- Sr2MnMoO6 (I4/m): hybrid DFT (HSE06) theoretical direct band gap 1.95 eV
- LiAsSe2 (Cc): GW (G0W0@r2SCAN) theoretical direct band gap 1.55 eV, renormalisation factor Z at the valence-band maximum 0.75, quasiparticle residue at the bottom of the conduction band 0.76, theoretical fundamental gap including spin–orbit effects 1.44 eV, theoretical SOC-corrected minimum direct gap 1.51 eV [measured: band gap = 1.11 eV (powder)]
- Ag3CuS2 (I41/a): hybrid DFT (HSE06) theoretical direct band gap 1.96 eV, theoretical fundamental gap including spin–orbit effects 1.92 eV [measured: Ag3CuS2 (room-temperature tetragonal, I41/amd): band gap = 1.05 eV (powder, 300 K, diffuse reflectance)]
- U2S3I2 (C2/m): r2SCAN+rVV10 theoretical direct band gap 0.36 eV, theoretical fundamental gap including spin–orbit effects 0.20 eV
- Lu2WO6 (P2/c): GW (G0W0@r2SCAN) theoretical direct band gap 5.18 eV, renormalisation factor Z at the valence-band maximum 0.77, quasiparticle residue at the bottom of the conduction band 0.80, theoretical fundamental gap including spin–orbit effects 5.02 eV, theoretical SOC-corrected minimum direct gap 5.02 eV
- CsPbVO4 (P21/m): hybrid DFT (HSE06) theoretical direct band gap 5.00 eV, theoretical fundamental gap including spin–orbit effects 4.64 eV, theoretical SOC-corrected minimum direct gap 4.75 eV
- C12H15ClFN (P21): hybrid DFT (HSE06) theoretical direct band gap 5.28 eV, theoretical fundamental gap including spin–orbit effects 5.12 eV
- Li2InGaS4 (I-4): hybrid DFT (HSE06) theoretical direct band gap 3.68 eV, theoretical fundamental gap including spin–orbit effects 3.67 eV
- Ca2CoZrO6 (P21/c): hybrid DFT (HSE06) theoretical direct band gap 2.75 eV
- NaScVCl6 (P-31c): hybrid DFT (HSE06) theoretical direct band gap 3.40 eV
- C17H8Br2F4O2 (P-1): hybrid DFT (HSE06) theoretical direct band gap 2.48 eV, theoretical fundamental gap including spin–orbit effects 2.47 eV
- Cs3Re2SF10 (I4/mmm): hybrid DFT (HSE06) theoretical direct band gap 1.66 eV
- BaGeSi3O9 (P-6c2): hybrid DFT (HSE06) theoretical direct band gap 6.22 eV, theoretical fundamental gap including spin–orbit effects 6.00 eV
- Na2UPu2Se6 (C2/m): hybrid DFT (HSE06) theoretical direct band gap 1.86 eV
- LiMnHfS4 (Imma): hybrid DFT (HSE06) theoretical direct band gap 1.24 eV, theoretical fundamental gap including spin–orbit effects 1.09 eV
- C13H9BCl3N (P-1): hybrid DFT (HSE06) theoretical direct band gap 2.53 eV, theoretical fundamental gap including spin–orbit effects 2.53 eV